DFT results

r²SCAN+D3(BJ) run on Sb2Se2Te in R3m, -2.4% uniaxial strain along [1-100] finished: volume per atom = 29 Å3/atom; vs experiment: unstrained Sb2Se2Te (R3m): volume = 28.79 Å³/atom (diffraction)
r2SCAN meta-GGA run on Ti2Cu in P21/m finished: volume per atom = 15 Å3/atom
rev-vdW-DF2 run on Ge3C in P63mc finished: volume per atom = 18 Å3/atom
SevenNet-0 (machine-learned potential) run on Ni3PdSi4 in Amm2, -1% biaxial strain in the (100) plane finished: volume per atom = 12 Å3/atom
GFN1-xTB (tight binding) run on rhombohedral graphite (C) in R-3m, at 4.5 GPa finished: volume per atom = 8 Å3/atom; vs experiment: C (R-3m) at ambient pressure: volume = 8.74 Å³/atom (diffraction)
GGA-PBEsol run on Ag2HgSnS4 in I-42m, +1% uniaxial strain along [001] finished: volume per atom = 24 Å3/atom
GGA-PBEsol run on Hf3SrBaS8 in Cm finished: volume per atom = 26 Å3/atom
GGA-PBEsol run on CoNi3Mn2 in P3m1 finished: volume per atom = 10 Å3/atom
r²SCAN+rVV10 run on Zr3S2Te4 in P3m1 finished: volume per atom = 28 Å3/atom
PET-MAD-S 1.6 (machine-learned potential) run on Pd2W in Immm, +2% biaxial strain in the (001) plane finished: volume per atom = 15 Å3/atom
DFT-LDA run on Ge6SiC in R3m finished: volume per atom = 19 Å3/atom
GGA-PBEsol run on MgCd2WO6 in R3 finished: volume per atom = 12 Å3/atom
r2SCAN meta-GGA run on La2Ag3AuSi4 in C222 finished: volume per atom = 20 Å3/atom
r²SCAN+D3(BJ) run on ordered Sc0.4Ga0.4In0.2N in Immm finished: volume per atom = 11 Å3/atom
HSE06 hybrid DFT run on InZnRh2 in P4/mmm, +2% biaxial strain in the (110) plane finished: volume per atom = 15 Å3/atom
GGA-PBEsol run on Ba2SiS4 in P21/m finished: volume per atom = 26 Å3/atom